Calculated properties

- tetragonal BaGaAlTe₄ (P4/nbm), (100) surface, 16.8 Å thick film: HSE06 ionization potential 5.95 eV
- tetragonal SrGaN (P4/nmm), (100) surface, 5.7 Å thick film: r²SCAN ionization potential 3.64 eV
- monoclinic Y₂AuP₂O (C2/m), (110) surface, 11.5 Å thick film: PBEsol ionization potential 3.45 eV
- SrSeO3 (Pnma), (100) surface, 6.2 Å film: r²SCAN+D3(BJ)-ATM ionization potential 5.83 eV
- orthorhombic GaAlS₃ (Cmc2₁), sheet, number of layers: 1: TASK ionization potential 7.14 eV
- monoclinic UPb₂TeO₈ (P2₁/c), (001) surface, 4.0 Å thick film: r²SCAN ionization potential 6.23 eV
- rhombohedral InAl₃BAs₅ (R3m), (112̄0) surface, 7.9 Å thick film: r²SCAN+D3(BJ)-ATM ionization potential 5.32 eV
- orthorhombic BeCdSe₂ (Pmn2₁), (100) surface, 11.7 Å thick film: r²SCAN+SOC ionization potential 6.02 eV
- monoclinic KHfO₃ (C2/c), (010) surface, 11.4 Å thick film: r²SCAN ionization potential 2.15 eV
- rhombohedral CdS (R3m), (112̄0) surface, 6.2 Å thick film: N12-SX ionization potential 6.48 eV; vs experiment: CdS (P63mc): ionisation energy = 7.26 eV (photoemission)
- monoclinic CdZnGe₂O₆ (C2/c), (001) surface, 5.3 Å thick film: PBEsol ionization potential 7.00 eV
- trigonal Ag₂Cr₂TiSe₆ (P3̄1m), (101̄1) surface, 8.3 Å thick film: PBEsol ionization potential 5.07 eV
- Cs2UO4 (I4/mmm), (100) surface, 6.6 Å film: HSE06 ionization potential 3.91 eV
- Sc4GeTe4 (C2/m), (110) surface, 15.1 Å film: r²SCAN ionization potential 4.55 eV
- tetragonal AlB₂N₂P (I4̄m2), (100) surface, 8.9 Å thick film: HSE06 ionization potential 4.97 eV
- orthorhombic Pb₃ZnSTe₃ (Amm2), (010) surface, 11.8 Å thick film: r²SCAN ionization potential 5.00 eV
- tetragonal VMoTaO₆ (P4̄2₁m), (100) surface, 4.8 Å thick film: r²SCAN ionization potential 5.37 eV
- CaSb2F12, neutral F vacancy (site 1 of 6) in a sheet, 30-atom cell: HSE06 (remark: doubtful) ionization potential 8.89 eV
- tetragonal InAl₄PSb₄ (I4̄), (100) surface, 9.6 Å thick film: r²SCAN ionization potential 5.08 eV
- tetragonal CaWO₄ (I4₁/amd), (100) surface, 3.7 Å thick film: r²SCAN+rVV10 ionization potential 7.78 eV
- rhombohedral Pb₃CdS₂Se₂ (R3̄m), (101̄0) surface, 3.6 Å thick film: PBEsol ionization potential 4.34 eV
- PdGeS3 (Cmc21), sheet, 2 layers: HLE16 ionization potential 7.28 eV
- AgBSe2, Ge substituting for B in a sheet, 1 in 8: HSE06 (remark: doubtful) ionization potential 5.56 eV
- orthorhombic Mg₂SiO₄ (Fddd), (001) surface, 13.5 Å thick film: HSE06 ionization potential 7.94 eV